In the lab, MgO (rock salt, Fm-3m) shows a band gap of 7.7 eV. At the HSE06@PBE level, B4 MgO shows a theoretical smallest direct gap of 4.991 eV.

According to GW (G₀W₀@PBE), ZrSSe (space group P3m1, No. 156) (on the lattice of SnSSe) has a theoretical smallest direct gap of 2.005 eV.

According to PBE0@PBE, Hf3ZrO8 (space group P-4m2) (+3% biaxial strain in the (110) plane) has a theoretical smallest direct gap of 6.935 eV.

At the HSE level, TiZrCa2O6 (space group Amm2, No. 38) (on the lattice of Pb2ZrTiO6) shows a theoretical smallest direct gap of 4.457 eV.

At the GW (G₀W₀@PBE) level, ZrHfO4 (space group Cmmm, No. 65) (-1.6% uniaxial strain along [001]) shows a theoretical smallest direct gap of 5.221 eV.

According to HSE06@PBE, SiSn (space group P63mc, No. 186) has a theoretical smallest direct gap of 0.957 eV.

According to HSEsol, AlYN2 (space group P4/mmm, No. 123) has a theoretical smallest direct gap of 1.564 eV.

At the LDA level, AlBNP (space group P-6m2, No. 187) (remark: doubtful: the gap is so narrow that the bands may be crossed or inverted) shows a theoretical smallest direct gap of 0.422 eV.

At the LAK level, Ti2CaPbO6 (space group Cmcm, No. 63) shows a theoretical smallest direct gap of 1.779 eV.

According to PBE0, SiGe7 (space group Pmm2, No. 25) (+2% biaxial strain in the (100) plane) (remark: doubtful: the run may have ended in a false, metastable or unconverged electronic or spin state) has a theoretical smallest direct gap of 0.476 eV.

According to GW (G₀W₀@PBE), TiSiC2 (space group P63mc) (+3% uniaxial strain along [0001], other dimensions held) has a theoretical smallest direct gap of 1.681 eV.

In experiments on unstrained MnPS3 (C2/m), the band gap is 3.0 eV. According to GGA-PBE, MnPS3 (space group C2/m, No. 12) (+3.6% shear strain between [010] and [100]) has a theoretical smallest direct gap of 1.177 eV.